First-principles data

## cubic MgAuSb (space group F-43m, no. 216), +2% (001) biaxial strain, out-of-plane dimension fixed
WC results
density of states within about 0.2 eV of the Fermi level: 0.196 states/eV per atom
mean Fermi velocity: 7.170 10⁵ m/s

## cubic TaNiCo<sub>4</sub> (space group F-43m, no. 216)
PBEsol results
remark: doubtful
net magnetic moment: 0.64 μB/atom

## orthorhombic SiSe<sub>2</sub> (space group Ibam, no. 72), ε<sub>biax</sub> = +1.5% in the (001) plane
MACE-MPA-0+D3(BJ) (machine-learned potential) results
volume: 29.4 Å³/atom
measured: unstrained SiSe2 (Ibam): volume 28.28 Å³/atom (diffraction)

## HfZrSi2O8 (space group P-42m), on the lattice of HfZrTi2O8
DSH results
calculated band gap: 3.20 eV

## tetragonal HgInGa<sub>4</sub>Se<sub>8</sub> (space group P-42m, no. 111)
PBEsol results
formation energy: -0.46 eV/atom

## cubic CrIr<sub>3</sub> (space group Pm-3m, no. 221), -0.75% uniaxial deformation along [111]
r2SCAN+SOC results
net magnetic moment: 0.34 μB/atom

## NaScTi2O6 (space group R3), on the lattice of NaScPb2O6
HSE06 results
calculated band gap: 5.04 eV

## tetragonal Ti<sub>2</sub>Ag<sub>3</sub> (space group I4/mmm, no. 139), at a pressure of 5 GPa
rMS-RPBEl results
net magnetic moment: 0.42 μB/atom

## tetragonal FePdTi<sub>2</sub> (space group P4/mmm, no. 123)
PBEsol results
net magnetic moment: 0.10 μB/atom

## Sr2Rh2Ni (space group Immm)
r2SCAN results
lattice constant a: 4.404 Å
lattice constant b: 5.156 Å
lattice constant c: 9.524 Å
density: 6.754 g/cm³
mean distance to the nearest neighbour: 2.792 Å

## monoclinic C<sub>4</sub>HN<sub>5</sub> (space group P2<sub>1</sub>/c, no. 14)
rVV10 results
volume: 12.2 Å³/atom
measured: volume 12.72 Å³/atom (200 K, diffraction)

## rhombohedral Sc<sub>4</sub>NiPt<sub>2</sub>Co (space group R-3m, no. 166)
PET-OMat-S (machine-learned potential) results
remark: without LO-TO splitting
highest zone-center phonon frequency: 256 cm-1

## orthorhombic CdHgS<sub>2</sub> (space group Pna2<sub>1</sub>, no. 33)
PBEsol results
remark: doubtful: the gap is so narrow that the bands may be inverted
hole mass (harmonic mean over directions): 0.128 m_e

## monoclinic C<sub>8</sub>H<sub>32</sub>B<sub>6</sub>CrO<sub>2</sub> (space group P2<sub>1</sub>/c, no. 14), at a pressure of 4.5 GPa
r2SCAN+SOC results
remark: not the ground state; doubtful: the run may have ended in a false, metastable or unconverged electronic or spin state
largest spin moment on one atom: 1.974 μB
largest orbital moment on one atom, in size: 0.009 μB

## tetragonal Cs<sub>3</sub>H<sub>2</sub>F (space group I4/mmm, no. 139)
PET-MAD-S 1.6 (machine-learned potential) results
shear modulus (Hill average): 8.49 GPa
Young's modulus (Hill average): 20.74 GPa
energy relative to the Cmcm structure: 1.59 meV/atom
Poisson's ratio (Hill average): 0.221
longitudinal speed of sound in a polycrystal: 2.476 km/s
transverse speed of sound in a polycrystal: 1.481 km/s

## orthorhombic RuCu<sub>5</sub>Pd<sub>3</sub> (space group Imm2, no. 44)
PBEsol+DMFT results
largest lasting moment of a d shell in the paramagnet: 0.878 μB
largest instantaneous moment of a d shell: 1.686 μB
mass enhancement of the quasiparticles: 1.485

## rhombohedral CaTiF<sub>6</sub> (space group R-3m, no. 166)
M06-SX results
calculated smallest direct gap: 7.478 eV

## DyCu₂Ga₂ (space group I4/mmm)
r2SCAN results
largest spin moment on one atom: 4.756 μB

## orthorhombic Cd<sub>8</sub>SeTe<sub>7</sub> (space group Pmm2, no. 25), lattice parameters set to Hg<sub>8</sub>SeTe<sub>7</sub> values
LDA results
mean electron effective mass: 0.03 m_e

## orthorhombic Sc<sub>4</sub>CoGa<sub>3</sub> (space group Pmm2, no. 25)
r2SCAN results
density: 4.999 g/cm³
mean distance to the nearest neighbour: 2.659 Å
lattice constant a: 3.475 Å
lattice constant b: 4.154 Å
lattice constant c: 10.31 Å
mean distance from the Sc site to its 7 nearest neighbours: 2.842 Å

## Cd4SSe2Te (space group Amm2), at 8 GPa
LC-ωPBE results
calculated band gap: 5.85 eV

## tetragonal TiMn<sub>2</sub>Mg (space group P4/mmm, no. 123)
rSCAN results
remark: doubtful
net magnetic moment: 0.96 μB/atom

## tetragonal YCu<sub>2</sub>AlGa (space group I4mm, no. 107), at a pressure of 5 GPa
PBEsol results
lattice constant a: 4.070 Å
lattice constant c: 9.698 Å
density: 6.466 g/cm³
mean distance to the nearest neighbour: 2.516 Å
shortest distance from Y to its first shell of neighbours: 3.114 Å
longest distance from Y to its first shell of neighbours: 3.179 Å

## triclinic C<sub>10</sub>H<sub>18</sub>Br<sub>2</sub>N<sub>4</sub>S<sub>2</sub>Sn (space group P-1, no. 2)
r2SCAN+D3(BJ) results
remark: doubtful: the cells may differ in a second way, such as a distortion that only some of them made, so their differences needn't come from the stated change; without LO-TO splitting
highest zone-center phonon frequency: 3448 cm-1

## Na₂UF₈ (space group I4/mmm), under biaxial strain of +1.2% in the (001) plane
HSE06 results
volume: 15.3 Å³/atom

## Au2ZnSiS2Te2 (space group C2)
PET-MAD-S 1.6 (machine-learned potential) results
remark: without LO-TO splitting
highest zone-center phonon frequency: 466 cm-1

## full-Heusler MnCo<sub>2</sub>Sn, ε<sub>biax</sub> = +1.5% in the (111) plane
BLYP results
density of states within about 0.2 eV of the Fermi level: 0.319 states/eV per atom
mean Fermi velocity: 5.529 10⁵ m/s
spin polarisation near the Fermi level: 82.13 %
largest spin moment on one atom: 3.131 μB
measured: unstrained MnCo2Sn (L2_1, Fm-3m): ordered moment 3.6 μB (for Mn)

## monoclinic Cu<sub>2</sub>SnTe<sub>3</sub> (space group Cc, no. 9)
PBEsol results
calculated band gap: 0.00 eV

## cubic Cr<sub>2</sub>Co (space group Fd-3m, no. 227)
OFR2 results
density of states within about 0.2 eV of the Fermi level: 0.963 states/eV per atom

## CaWMnP₂ (space group I4̄m2)
PBEsol results
lattice constant a: 3.918 Å
lattice constant c: 10.51 Å
density: 7.014 g/cm³
mean distance to the nearest neighbour: 2.507 Å
shortest distance from W to its first shell of neighbours: 2.369 Å
longest distance from W to its first shell of neighbours: 2.369 Å

## orthorhombic Se (space group C222<sub>1</sub>, no. 20), uniaxial ε_[100] = +1%, ε<sub>⊥</sub> = 0
HSE06+D3(BJ) results
calculated band gap: 1.64 eV
measured: unstrained Se (P3121): band gap 1.74 eV

## cubic Co<sub>7</sub>Sn (space group Fm-3m, no. 225)
OFR2 results
volume: 11.5 Å³/atom